CaLa$_{2}$Se$_{4}$ [I-42d, no. 122], (211) surface / r²SCAN / surface energy γ: 0.6 J/m²
Sc$_{23}$VO$_{32}$ [P4/mmm, no. 123] / r²SCAN / volume per atom: 11 Å³ per atom
KIn$_{2}$O$_{3}$ [I4/mmm, no. 139] / r²SCAN / magnetic moment: 0.0 μ_B/atom
PdO2 [Pnma], (110) surface / r2SCAN+rVV10 / surface energy γ: 1.1 J/m²
HfMo$_{3}$O$_{8}$ [P3m1, no. 156], temperature: 300 / Boltzmann equation in PET-MAD, on a structure that the potential relaxed and DFT didn't / coherence fraction κ$_{C}$/κ$_{L}$ at 300 K (MLIP, BTE): 2.24 % / 4ph share of the total scattering rate of heat-carrying phonons at 300 K (phonon BTE with an ML potential): 3.1 % / MLIP-BTE mean free path Λ$_{50}$ at 50% thermal conductivity accumulation at 300 K: 54.1 nm / κ$_{L}$ along a at 300 K (MLIP, BTE): 12.07 W/mK / lattice thermal conductivity κ$_{b}$ at 300 K from BTE calculations with an ML potential: 12.07 W/mK / κ$_{L}$ along c at 300 K (MLIP-BTE): 10.04 W/mK
ramsdellite-type TiO$_{2}$ / HSE06 / theoretical energy band gap: 4.1 eV; vs experimental value: TiO2 (TiO2(B)): band gap = 3.0 eV (n-type)
o-Zr$_{3}$N$_{4}$ / r²SCAN / volume per atom: 12 Å³ per atom; vs experimental value: Zr3N4 (I-43d): volume = 10.94 Å³/atom (diffraction)
LiAl$_{3}$H [P4/nmm, no. 129] / r²SCAN / mass density: 2.18 g/cm^3 / ΔE vs. competing phases: 109 meV atom⁻¹ / N(E$_{F}$): 0.24 per eV per atom
Cs4Hg3ZnIn4Te12 [C2/c] / HSE06 / theoretical E$_{g}$ (direct): 1.82 eV
NH$_{4}$AlGeO$_{4}$ [Cc, no. 9] / r²SCAN / compression modulus: 63 GPa
Ta$_{3}$Te$_{2}$ [I4/mmm, no. 139] / r2SCAN+rVV10 / mass density: 11.86 g/cm^3 / ΔE vs. competing phases: 16 meV atom⁻¹ / atomisation energy per atom: 6.29 eV/atom / N(E$_{F}$): 0.45 per eV per atom
TiS$_{2}$ [I-42d, no. 122] / r2SCAN with the gap of HSE06, with independent particles / Im(ñ) of the film at 532 nm: 0.00 / refractive index n of the film at 532 nm: 3.04
Na$_{2}$Ca$_{2}$N [R-3m, no. 166] / r2SCAN+rVV10, from the optical spectrum / free-carrier plasma energy: 4.10 eV
KNaAl2Sb8 [Pm] / perturbation theory (r2SCAN) / ε$_{∞}$ (AMSET input): 15.6
Cu$_{3}$TaTe$_{3}$Se [R3m, no. 160] / r²SCAN / shear modulus: 24 GPa / Young's modulus: 58 GPa
PtSnO$_{4}$ [P2/m, no. 10] / r²SCAN / mass density: 9.10 g/cm^3 / ΔE vs. competing phases: 27 meV atom⁻¹ / atomisation energy per atom: 4.60 eV/atom
BiCd$_{2}$BF$_{4}$ [I-42d, no. 122] / HSE06 / magnetic moment: 0.0 μ_B/atom
Na2MgZrS4 [P2/m] / r²SCAN / volume per atom: 20 Å³ per atom
Mo$_{4}$N$_{2}$H [P-3m1, no. 164], (10-11) surface / r²SCAN / electron work function: 4.5 eV
RuAlB [Cmcm, no. 63], (111) surface / r²SCAN / surface energy γ: 0.7 J/m²
diamond-cubic Ge [Fd-3m] / r²SCAN / mass density: 5.28 g/cm^3 / ΔE vs. competing phases: 1 meV atom⁻¹ / atomisation energy per atom: 3.88 eV/atom; vs experimental value: density = 5.323 g/cm³ (at STP), cohesive energy = 372 kJ/mol (0 K)
NbSI$_{2}$ [P1, no. 1] / r2SCAN+D4 / magnetic moment: 0.0 μ_B/atom
NaCuO$_{2}$ [C2/m, no. 12], temperature: 300 / HSE06 / highest principal lattice thermal conductivity at 300 K from the Peierls–Boltzmann equation with the HSE06 hybrid functional: 38.82 W/mK / direction-averaged LTC in the isotopically pure limit at 300 K (phonon BTE at the HSE06 level): 17.10 W/mK / HSE06-BTE ratio of four-phonon to total scattering for heat-conducting modes at T = 300 K: 16.9 % / MFP below which phonons contribute 50% of κ$_{lat}$ at 300 K (HSE06, BTE): 20.4 nm / κ$_{lat}$ (a axis, 300 K, HSE06 BTE): 4.50 W/mK / κ$_{lat}$ along the b axis at 300 K from the phonon Boltzmann equation in HSE06: 38.82 W/mK
Cu2HgSiTe4 [I-4] / derived from AMSET without the carriers' screening of phonons (r2SCAN's bands fitted to HSE06's, with spin-orbit coupling), and from the phonons' Boltzmann equation (r2SCAN) / peak p-type ZT at 600 K with the lattice thermal conductivity scaled from 300 K: 0.83
Hg$_{2}$BeTe$_{3}$ [Cc, no. 9], gap: HSE06, wavelength: 225, period: 100, width: 30, height: 150 / Meep, on r2SCAN with the gap of HSE06 / wire-grid polarizer extinction ratio at 225 nm: 36.3 dB / wire grid polarizer transmission (225 nm): 37 %
Be$_{5}$PoTe$_{4}$ [I-4, no. 82], temperature: 300 / Boltzmann equation in PET-MAD, on a structure that the potential relaxed and DFT didn't / coherence fraction κ$_{C}$/κ$_{L}$ at 300 K (MLIP, BTE): 0.30 % / 4ph share of the total scattering rate of heat-carrying phonons at 300 K (phonon BTE with an ML potential): 10.3 % / MLIP-BTE mean free path Λ$_{50}$ at 50% thermal conductivity accumulation at 300 K: 252.2 nm / κ$_{L}$ along a at 300 K (MLIP, BTE): 33.64 W/mK / lattice thermal conductivity κ$_{b}$ at 300 K from BTE calculations with an ML potential: 33.64 W/mK / κ$_{L}$ along c at 300 K (MLIP-BTE): 32.57 W/mK
ordered W$_{0.75}$Mo$_{0.25}$S$_{2}$ [P-6m2, no. 187] / r2SCAN+rVV10 / volume per atom: 18 Å³ per atom
sulvanite-type Cu$_{3}$VTe$_{4}$, temperature: 600, bands: hse06, carriers: electrons, doping: 19 / r2SCAN's bands fitted to HSE06's (with spin-orbit coupling) / band gap used in the calculation (HSE06 with spin-orbit coupling): 1.05 eV
V$_{7}$MnFe$_{16}$Ga$_{4}$Al$_{4}$ [I4/mmm, no. 139] / r²SCAN / highest magnetic moment on any atom: 2.70 μB / saturation magnetization: 0.06 T / energy change from FM to the most stable non-FM ordering: 1 meV per magnetic atom
CuAu-ordered AgInS$_{2}$, temperature: 300 / derived from AMSET without the carriers' screening of phonons (r2SCAN's bands fitted to HSE06's, with spin-orbit coupling), and from the phonons' Boltzmann equation (r2SCAN+rVV10) / peak p-type ZT at 600 K with the lattice thermal conductivity scaled from 300 K: 0.8
Th$_{5}$Sb$_{3}$ [P4/mmm, no. 123] / r²SCAN / E$_{form}$: -0.8 eV/atom
TaV$_{3}$B$_{6}$ [Amm2, no. 38] / r²SCAN / magnetic moment: 0.0 μ_B/atom